DFT results

Q: What does PBEsol give for Mg₄TeSSe₂ (Pm)?
A: The electron effective mass is 0.21 electron masses.

Q: What does PBEsol give for Ga4P3As (Cm) (-1.5% uniaxial strain along [010]) (remark: doubtful)?
A: The electron effective mass is 0.08 electron masses.

Task: estimate the PBEsol result for KBaZrNbO$_{6}$ (#216).
Answer: electron effective mass 0.48 electron masses

Task: estimate the WC result for TiGeO$_{4}$ (#47) (-2% uniaxial strain along [100]).
Answer: electron effective mass 0.50 electron masses

Task: estimate the PBEsol result for SrLaZnSbO$_{6}$ (#216).
Answer: electron effective mass 0.25 electron masses

Q: What does GFN1-xTB (tight binding) give for W4S7Te (P3m1) (+3% uniaxial strain along [11-20])?
A: The electron effective mass is 0.62 electron masses.

Q: What does PBEsol give for a 2D sheet of W$_{3}$S$_{5}$Se (+0.75% uniaxial strain along a shortest lattice vector)?
A: The electron effective mass is 0.31 electron masses.

Q: What does PBE+D3(BJ) give for In$_{3}$GaO$_{6}$ (#146) (+2.25% shear strain between [0001] and [11-20])?
A: The electron effective mass is 0.15 electron masses.

Q: What does PBE give for Cu$_{4}$Cl$_{3}$Br (#156)?
A: The electron effective mass is 0.17 electron masses.

Task: estimate the PBE result for Sr2HfZrO6 (P4mm).
Answer: electron effective mass 0.60 electron masses

Task: estimate the PBE result for In$_{2}$Ga$_{2}$Al$_{3}$P$_{7}$ (#119) (remark: doubtful).
Answer: electron effective mass 0.20 electron masses

Task: estimate the PBE result for Cd$_{3}$Ga$_{2}$SiO$_{8}$ (#8).
Answer: electron effective mass 0.16 electron masses

Q: What does GLLB-SC give for wurtzite zinc sulfide (#186)?
A: The electron effective mass is 0.20 electron masses.
Measurements on ZnS (P63mc) find an electron mass of 0.28 m_e (experimental value quoted from Madelung's 1992 compilation).

Q: What does PBEsol give for lanthanum yttrium oxide (#156)?
A: The electron effective mass is 0.98 electron masses.

Task: estimate the PBEsol result for BeZnS2 (R3m).
Answer: electron effective mass 0.40 electron masses

Q: What does PBEsol give for Te$_{2}$MoO$_{9}$ (#65)?
A: The electron effective mass is 0.36 electron masses.